When unstrained SiC (R3m) is measured, the volume is 10.36 Å³/atom (diffraction). PBEsol+D3 predicts that 4H-SiC (biaxially strained by -3% in the (0001) plane) has an atomic volume of 9.8 Å^3/atom.